Calculated properties

At the DFT (LDA) level, Ca2CdO3 [P-3m1] shows a calculated smallest direct gap of 2.885 eV.
At the DFT-HSE06 level, thallium lead triiodide [R-3] shows a calculated smallest direct gap of 3.188 eV, a hole mass (harmonic mean over directions) of 0.542 m_e, a shear modulus (Hill average) of 3.04 GPa, a Young's modulus (Hill average) of 8.45 GPa, an elastic constant C11 of 16.32 GPa and an elastic constant C12 of 11.59 GPa. Experiment gives TlPbI3 (Cmcm) a band gap of 2.25 eV (single crystal).
At the DFT-HSE06 level, Cd2MgS3 [I-4m2] (+1% uniaxial strain along [001]) shows a calculated smallest direct gap of 2.751 eV.
At the SOGGA11 level, C3Si2Ti [P63mc] shows a calculated smallest direct gap of 1.610 eV.
At the HISS level, MgS2Zn [Pna21] (+1% biaxial strain in the (001) plane) shows a calculated smallest direct gap of 4.464 eV.
At the DFT-r2SCAN level, HfO8SiTi2 [Cmm2] (at 6 GPa) shows a calculated smallest direct gap of 2.147 eV.
According to DFT-HSE06, Al4Cr [Im-3m] has a calculated smallest direct gap of 0.344 eV.
At the DD-RSH-CAM level, CdTe3Zn2 [Cc] (+1.5% biaxial strain in the (001) plane) shows a calculated smallest direct gap of 2.071 eV.